Task: estimate the r2SCAN meta-GGA result for sodium beryllium fluoroborate (NaBe₂(BO₃)F₂) (P2₁, No. 4) (remark: without LO-TO splitting).
Answer: highest-frequency Γ mode without LO–TO splitting 1416 cm-1

Task: estimate the r2SCAN meta-GGA result for Cs₂Li₂ZrPo₄ (C2/m, No. 12) (remark: without LO-TO splitting).
Answer: highest-frequency Γ mode without LO–TO splitting 328 cm-1

Task: estimate the HSE06 hybrid DFT result for monoclinic Berthollet's salt (remark: without LO-TO splitting).
Answer: highest-frequency Γ mode without LO–TO splitting 1035 cm-1
Experiment gives it a highest zone-centre phonon of 982 cm⁻¹ (Raman).

Q: What does r²SCAN+rVV10 give for Be₄O(SO₄)₃ (F4̄3c, No. 219) (remark: without LO-TO splitting)?
A: The highest-frequency Γ mode without LO–TO splitting is 1276 cm-1.

Task: estimate the r²SCAN+rVV10 result for KICl4 (I4/mcm) (remark: without LO-TO splitting).
Answer: highest-frequency Γ mode without LO–TO splitting 279 cm-1

Task: estimate the r²SCAN+rVV10 result for Pb₂Th₅O₁₂ (I4/mmm, No. 139) (remark: without LO-TO splitting).
Answer: highest-frequency Γ mode without LO–TO splitting 594 cm-1

Task: estimate the r2SCAN meta-GGA result for NaSbO3 (Pm-3m) (remark: without LO-TO splitting).
Answer: highest-frequency Γ mode without LO–TO splitting 785 cm-1

Task: estimate the r2SCAN meta-GGA result for cubic cesium trichlorostannate (remark: without LO-TO splitting).
Answer: highest-frequency Γ mode without LO–TO splitting 74 cm-1